Computed values

Compound, Space group, Case, Method, Remark, Result, experimental value
Y2RuNiZn, "Imm2, #44", -2% equibiaxial strain in (001), PBEsol, -, lowest optical phonon at the zone centre (negative if imaginary) 101.8 cm⁻¹, -
V, "Fd-3m, #227", -, LDA, -, density of states within about 0.2 eV of the Fermi level 1.482 states/eV per atom, -
Be2PN3, "Cmc21, #36", -, rMS-RPBEl, -, volume 8.0 Å³ per atom, -
MgZrRhCu, "F-43m, #216", -, PBEsol, -, density of states within about 0.2 eV of the Fermi level 0.724 states/eV per atom; mean Fermi velocity 4.594 10⁵ m/s; shear modulus (Hill average) 42.54 GPa; Young's modulus (Hill average) 115.4 GPa; elastic constant C11 168.1 GPa; elastic constant C12 116.5 GPa, -
Cs4Sn4BrCl11, "Pm, #6", -, HSE06, doubtful, hole mass (harmonic mean over directions) 3.754 m_e, -
Cs2PbCl2At2, I4/mmm, -2% uniaxial strain along [110], PBEsol, -, "energy relative to the unstrained cell 1.210 meV/atom; uniaxial stress, positive in tension -0.448 GPa", -
chalcopyrite ZnSnN2, -, +0.5% equibiaxial strain in (001), r2SCAN, -, volume 13.5 Å³ per atom, -
polar orthorhombic HfO2, "Pca21, #29", "uniaxial ε_[010] = -3%, ε_⊥ = 0", LDA, -, computed band gap 4.35 eV, "unstrained HfO2 (monoclinic, P21/c): band gap = 5.8 eV"
Ag2ZnSnS4, I-4, -, LC-ωPBE, -, computed smallest direct gap 6.765 eV, -
YPdP, F-43m, -, PBEsol, -, hole mass (harmonic mean over directions) 0.157 m_e; shear modulus (Hill average) 35.69 GPa; Young's modulus (Hill average) 96.95 GPa; elastic constant C11 154.0 GPa; elastic constant C12 93.93 GPa, -
C2HgN2S2, "C2/m, #12", at 1 gigapascals, optPBE-vdW, without LO-TO splitting, top optical phonon 2102 cm⁻¹, C2HgN2S2 (C2/m) at ambient pressure: highest zone-centre phonon = 2112 cm⁻¹ (Raman spectroscopy)
TaMo4, "R-3m, #166", -, HISS, -, density of states within about 0.2 eV of the Fermi level 0.369 states/eV per atom, -
TiV2Ir, F-43m, -, PBEsol, without LO-TO splitting, top optical phonon 299 cm⁻¹, -
MgCd2Zn3S6, "P3m1, #156", -, HSE06, -, computed band gap 2.68 eV, -
NaLi2P, "Fm-3m, #225", -, PBEsol, -, hole mass (harmonic mean over directions) 0.359 m_e; shear modulus (Hill average) 29.52 GPa; Young's modulus (Hill average) 71.13 GPa; elastic constant C11 73.27 GPa; elastic constant C12 23.64 GPa, -
SrBe2P2, "I4/mmm, #139", -, PBEsol, -, elastic constant C33 129.1 GPa; elastic constant C44 29.45 GPa; Poisson's ratio (Hill average) 0.262; longitudinal speed of sound in a polycrystal 6.206 km/s; transverse speed of sound in a polycrystal 3.522 km/s; elastic Debye temperature 459.6 K, -
C40 CrSi2, "P6222, #180", -3.6% axial strain in the [0001] direction, MS1, -, computed band gap 0.82 eV, "unstrained CrSi2 (P6222): band gap = 0.36 eV (single crystal, indirect, optical)"
Pb4Cd2Se5Te, "P-3m1, #164", +0.75% equibiaxial strain in (0001), HSE06, without LO-TO splitting, top optical phonon 154 cm⁻¹, -
ZrWSe4, "P2/m, #10", with the lattice vectors of ZrTiSe4, rVV10, -, mean distance to the nearest neighbour 2.644 Å; mean distance from the W site to its 6 nearest neighbours 2.629 Å, -
TeO2, C2, at 6 GPa, r2SCAN, -, volume 13.6 Å³ per atom, TeO2 (P41212) at ambient pressure: volume = 14.66 Å³/atom (diffraction)
Zr3Li3Cu2, "P-62m, #189", -, PBEsol, -, volume 18.1 Å³ per atom, -
Ga6P4AsSb, "P3m1, #156", -, r2SCAN, -, energy of formation -0.41 eV per atom, -
BaAg2ZnSn, "Imm2, #44", -, r2SCAN+SOC, -, volume 24.9 Å³ per atom, -
MgBeZn2Se4, "R3m, #160", -, PBEsol, -, energy of formation -0.79 eV per atom, -
GaSbOS2, P4/nmm, -, HSE06+D3(BJ), -, computed band gap 0.00 eV, -
Y5GaN6, "P2/m, #10", -, HSE06, -, mean electron mass 0.27 electron masses, -
Ga5As4Sb, I-4m2, -, PBEsol, -, shear modulus (Hill average) 39.80 GPa; Young's modulus (Hill average) 99.16 GPa; elastic constant C11 125.6 GPa; elastic constant C12 23.18 GPa; elastic constant C13 46.29 GPa; elastic constant C33 101.9 GPa, -
Mg2Zn3STe4, "R3m, #160", +1% equibiaxial strain in (11-20), PBEsol, doubtful, static permittivity 10.1, -
MgYPdRh, F-43m, -, LDA+SOC, -, density of states within about 0.2 eV of the Fermi level 0.480 states/eV per atom; mean Fermi velocity 4.514 10⁵ m/s, -
VZn3Cu2, P4/mmm, -, PBEsol, -, volume 12.5 Å³ per atom, -
GaCuO2, C2/m, -, PBEsol, doubtful: it relaxed to a cell whose proportions differ from the given one's by over 8%, computed band gap 0.93 eV, "GaCuO2 (Pna21): optical gap = 1.47 eV (at an unstated temperature, by diffuse reflectance, on a powder)"
SrCaAu2, "Fm-3m, #225", -, optPBE-vdW, -, energy of formation -0.84 eV per atom, -